Computed values

Ba2HFCl2 (space group P-4m2) | DD-r2SCANH | computed electronic band gap: 6.52 eV
In2Al2SbAs3 (space group P-4m2), +1.5% uniaxial strain along [001], other dimensions held | r²SCAN | computed smallest valence-to-conduction band gap at the same k-point: 0.645 eV
Cu2FeSiS4 (space group I-42m) | r²SCAN (remark: not the ground state) | cell volume per atom: 17.8 A^3/atom
InBN2 (space group P-4m2), at 3 GPa | r²SCAN | cell volume per atom: 9.9 A^3/atom
orthorhombic platinum silicide, (100) biaxial strain, ε = +3% | SevenNet-l3i5 (machine-learned potential) | E_strain: 15.94 meV atom⁻¹ | mean in-plane stress σ_∥ (positive = tensile): 5.303 GPa
IrNiSi (space group P4_2/mmc) | r2SCAN+rVV10 | ρλ product along [001]: 12.49 10⁻¹⁶ Ω m²
In4AlN5 (space group Imm2) | MS-PBEl | cell volume per atom: 14.7 A^3/atom
CuHg2AlSe2S2 (space group Fmm2) | r²SCAN | cell volume per atom: 23.5 A^3/atom
Ag2Ga2S3Te (space group C2), (010) biaxial strain, ε = -1.5% | OFR2 | cell volume per atom: 22.7 A^3/atom
hexagonal perovskite Ba5Ta4O15, ε_[1-100] = -0.8%, uniaxial | HSE | minimum optical phonon frequency ω_min at the Γ point (imaginary modes negative): 60.88 cm-1
IrPdCuAl (space group F-43m) | r2SCAN+SOC | electronic density of states near the Fermi level (within about 0.2 eV): 0.372 states/eV per atom
CaAgSCl (space group R-3m) | r2SCAN+D3(BJ) | cell volume per atom: 22.8 A^3/atom
MgAlGaSnAs4 (space group I-4), at 4 GPa | r2SCAN+D3(BJ) | computed electronic band gap: 1.58 eV
TiMo5Ir2 (space group P-4m2) | GGA-PBEsol | bulk elastic modulus: 286 GPa
Ru4NiPd3P4 (space group P-43m) | r²SCAN (remark: without LO-TO splitting) | highest-frequency Γ mode without LO–TO splitting: 418 cm-1
AlB2-type scandium diboride | rVV10 | cell volume per atom: 10.1 A^3/atom [experiment: volume = 10.08 Å³/atom (diffraction)]
Cs2BaCd2Se4 (space group C2/m), ε_[100] = +3.6%, uniaxial | HSE | computed electronic band gap: 2.36 eV
MgHgZnS3 (space group Imm2) | r²SCAN | formation energy from the elements: -0.95 eV/atom
CsAlBiH (space group P3m1) | r²SCAN | minimum optical phonon frequency ω_min at the Γ point (imaginary modes negative): 57.42 cm-1
Mo3SSe5 (space group P3m1) | GFN1-xTB (tight binding) (remark: doubtful: it relaxed to a cell whose proportions differ from the given one's by over 8%) | minimum optical phonon frequency ω_min at the Γ point (imaginary modes negative): 17.60 cm-1
Ni4LiSb (space group C2/m) | GGA-PBEsol | bulk elastic modulus: 156 GPa
BaPtPb3 (space group I4mm) | r²SCAN | density ρ: 10.54 g/cm^3 | mean nearest-neighbour distance: 2.940 angstrom | a: 5.094 angstrom | cell parameter along the c axis: 11.58 angstrom | Pb-site bond distance averaged over the first neighbor shell: 3.042 angstrom
RbKCd2As2 (space group P4mm) | GGA-PBEsol | Hill shear modulus: 15.95 GPa | Young's modulus E in the Hill approximation: 39.98 GPa | elastic constant C11: 66.09 GPa | elastic constant C12: 11.92 GPa | elastic constant C13: 15.04 GPa | elastic constant C33: 35.39 GPa
As3BN4 (space group P-43m) | HSE | computed electronic band gap: 0.00 eV
manganese metasilicate (MnSiO3) (space group R-3), (0001) biaxial strain, ε = +0.8% | OFR2 | largest single-site spin moment (m_max): 4.422 μB
Rb2Li2SiO4 (space group C2/m) | r²SCAN | electron band mass: 0.39 m0
Pt2NiGe (space group Fmmm) | SG4 (remark: doubtful: the average over energy may be far from the value at the Fermi level itself, and can even change the other way) | electronic density of states near the Fermi level (within about 0.2 eV): 0.392 states/eV per atom
Cd3HgS3Se (space group Amm2) | r2SCAN0 | cell volume per atom: 26.0 A^3/atom
VWRhPt (space group Pmmm), sheared by +4.5% between the [100] and [001] axes | PBEsol+SOC | electronic density of states near the Fermi level (within about 0.2 eV): 0.582 states/eV per atom | average v_F: 5.377 10⁵ m/s
KAlS3 (space group Cmc2_1) | r²SCAN | direction-averaged optical dielectric constant: 5.962 | orientationally averaged refractive index in the long-wavelength limit: 2.442
KNa2Sb (space group Fm-3m) | HSE12 | computed smallest valence-to-conduction band gap at the same k-point: 1.628 eV [experiment: band gap = 1.0 eV (cubic, p-type photocathode)]
Li2MgSnSe3S (space group P1) | PET-OMAD-S (machine-learned potential) | Hill shear modulus: 12.81 GPa | Young's modulus E in the Hill approximation: 33.98 GPa | Poisson's ratio (Voigt–Reuss–Hill average): 0.326 | longitudinal sound speed in the polycrystalline material: 3.707 km/s | v_t (polycrystal): 1.882 km/s | Debye temperature from elastic constants: 216.4 K